First-principles data

Sr2Zn2As3 [C2/m]; HSE06; calculated bandgap: 0.66 eV
MgNiO2 [R-3m, #166]; HSE06; calculated bandgap: 5.15 eV
F11Ge2Tl3 [I4/mmm, #139]; HSE06; calculated bandgap: 6.18 eV
CaPdPo [F-43m, #216]; HSE06; calculated bandgap: 0.00 eV
C3Cs3N3Ni [P-62m, #189]; HSE06; calculated bandgap: 2.41 eV
AgI [Fm-3m, #225]; an optimally tuned hybrid with spin-orbit coupling; calculated bandgap: 2.02 eV; vs experiment: AgI (wurtzite, P63mc): band gap = 2.8 eV (300 K)
O2SrTl2 [P-3m1, #164]; HSE06; calculated bandgap: 2.49 eV
CoCsI4Na [I-4, #82]; HSE06; calculated bandgap: 3.67 eV
K2O4W [C2/m, #12]; r²SCAN; calculated bandgap: 5.24 eV
Al3SbSe4 [C2/m, #12]; DD-r2SCANH with spin-orbit coupling; calculated bandgap: 2.33 eV
CsI4PdRb [I-4m2, #119]; HSE06; calculated bandgap: 1.87 eV
BaLi2Se4Sn [I-42m, #121]; HSE06; calculated bandgap: 2.60 eV; vs experiment: band gap = 2.18 eV (powder)
Cs3Fe4O8 [P-4]; r2SCAN+U; calculated bandgap: 0.54 eV
MnO4P [Cmcm, #63]; r²SCAN; calculated bandgap: 0.00 eV
Br3RbZn [Pm-3m, #221]; HSE06; calculated bandgap: 1.46 eV
As2ORaTi2 [P4/mmm, #123]; r²SCAN; calculated bandgap: 0.00 eV